Computed values

Formula  Space group  Case  Method  Calculated minimum direct band gap [eV]  measured
barium hydride fluoride  F4̄3m  -  GW (G0W0 from PBE)  6.397  -
Al₄NPAs₂  Cm  -  HSE06@PBE  0.269  -
ScInN₂  R3̄m  ε_[0001] = -1.5%, uniaxial  revPBE  2.649  -
SnSi2N4  Imma  -  PBE0@PBE  3.723  -
SnGeO₄  Pnc2  biaxially strained by -3% in the (001) plane  r2SCAN  2.521  -
Mo2S2SeTe  P3m1  -1.5% biaxial strain in the (0001) plane  GLLB-SC  1.474  -
cubic zirconium dioxide  Fm3̄m  at p = 6 GPa  HSE06@PBE  5.688  ZrO2 (monoclinic, P21/c) at ambient pressure: smallest direct gap = 5.3 eV (electron energy loss spectroscopy)
WZ aluminum arsenide  -  +3% biaxial (0001) strain at constant perpendicular cell length  HSE06@PBE  1.876  unstrained AlAs (F-43m): smallest direct gap = 3.02 eV
Zr2N2O  P21/m  -1.5% biaxial strain in the (001) plane  PBEsol  1.493  -
WSSe  -  sheet  LDA  1.921  -
CdP2  I4122  on the lattice of CdAs2  rSCAN  1.252  unstrained CdP2 (P43212): band gap = 2.06 eV (single crystal, 300 K)
Ba₂BiNbO₆  Pmm2  -  PBE0@PBE  4.077  Ba2BiNbO6 (double perovskite, R-3): smallest direct gap = 3.24 eV (film, UV-vis transmission and reflection)
lanthanum niobate  C2/c  cell parameters taken from YNbO₄  HSE06@PBE  5.855  LaNbO4 (C2/c): optical gap = 4.35 eV (from a fit that allows for excitons, at an unstated temperature, by diffuse reflectance, on a powder)
Mo2SSe3  P-6m2  -0.75% biaxial strain in the (0001) plane  HSE06@PBE  1.604  -
B₅AlN₆  R3  ε_[0001] = +1%, uniaxial  HSE06@PBE  7.020  -
InGaAlAs₃  Imm2  -  HSE06@PBE  1.213  -
Pb2HfSnO6  Pmm2  -  PBEsol  2.439  -
HfMoO₅  C2/m  ε_[100] = -1.6%, uniaxial  HSE06@PBE  3.743  -
Sb₂STe₂  -  sheet  PBE  0.888  -
Li2HfO3  C2/m  +2% biaxial strain in the (001) plane  HSE06@PBE  6.570  -
In₂GaAs₃  I4̄m2  +2.4% biaxial (001) strain at constant perpendicular cell length  HSEsol  0.161  -
WMoO₆  P4/n  biaxially strained by +1.5% in the (001) plane  PBE  0.181  -
monoclinic zinc tungstate  -  [100]–[010] shear strain: +3%  PBE  2.892  -
HfSiC₂  R3m  ε_[11̄00] = +1.5%, uniaxial  GW (G0W0 from PBE)  1.745  -